| Crystal | Symmetry | System | Theory | Remark | Result | observed |
|---|---|---|---|---|---|---|
| paraelectric LiNbO3 | R-3c | - | DFT-PBE | without LO-TO splitting | top zone-centre optical mode 849 1/cm | LiNbO3 (R-3): highest zone-centre phonon 738 cm⁻¹ (powder, Raman scattering) |
| InSe | - | sheet, +1% biaxial strain in its plane | PET-MAD-S 1.6 (machine-learned potential) | - | frequency of the lowest Γ-point optical mode (negative values denote imaginary frequencies) 33.32 1/cm | - |
| SrAlSiH | P3m1 | cell parameters taken from SrAlGeH | DFT-r2SCAN | - | elastic stiffness constant C33 69.56 GPa; elastic stiffness constant C44 41.01 GPa; VRH Poisson's ratio 0.179; longitudinal wave velocity of the polycrystalline aggregate 5.998 km s⁻¹; transverse elastic wave velocity in the polycrystal 3.750 km s⁻¹; elastic Debye temperature θ_D 457.6 K | - |
| K2TaNbO6 | P4/mmm | at 5 GPa | MACE-MPA-0 (machine-learned potential) | - | volume 12.9 Å^3/atom | - |
| w-indium nitride | - | - | PBE0 | - | theoretical band-gap energy 1.27 eV | band gap 0.69 eV (wurtzite, 298 K) |
| Al2PAs | R3m | +1% biaxial strain in the (0001) plane, other dimensions held | GFN1-xTB (tight binding) | - | strain energy 2.185 meV/atom; direction-averaged in-plane stress σ_ip (positive for tension) 1.585 GPa | - |
| NiAs-type magnesium telluride | - | - | PBE+D4 | - | VRH shear modulus G 23.54 GPa; Young's modulus (Voigt–Reuss–Hill average) 60.91 GPa | - |
| GaAlN2 | Pmc21 | - | DFT-PBEsol | - | hole conductivity effective mass (directional harmonic mean) 0.605 mₑ | - |
| CSi5 | P3m1 | - | DFT-PBEsol | - | formation energy from the elements 0.27 eV per atom | - |
| α-sodium disulfide | - | - | WC | - | formation energy from the elements -0.94 eV per atom | formation enthalpy -397 kJ/mol for Na2S2 (298 K) |
| Cr3Si-type trimolybdenum silicide | - | -3% biaxial strain parallel to (110) | DFT-PBEsol | - | volume 13.9 Å^3/atom | unstrained Mo3Si (Pm-3n): volume 14.64 Å³/atom (diffraction) |
| zincblende silicon carbide | - | under 2.5 GPa pressure | DFT-PBE | - | ε_s 10.2 | SiC (3C, F-43m) at ambient pressure: static permittivity 9.7 (300 K) |
| NbO2 | I41/amd | +1.5% uniaxial strain along [001] | MACE-MPA-0 (machine-learned potential) | - | volume 13.0 Å^3/atom | unstrained NbO2 (I41/a): volume 11.68 Å³/atom (diffraction) |
| TiCuRu2 | R3m | - | DFT-PBEsol | - | volume 13.6 Å^3/atom | - |
| Bi2OSe2 | - | atomically thin sheet | DFT-PBE | - | electron affinity 4.27 eV | - |
| MgZn2O3 | Cmc21 | +1.5% biaxial strain in the (001) plane | DFT-PBEsol | doubtful: the differences between the cells may be largely numerical noise or rounding | effective mass of electrons 0.23 mₑ | - |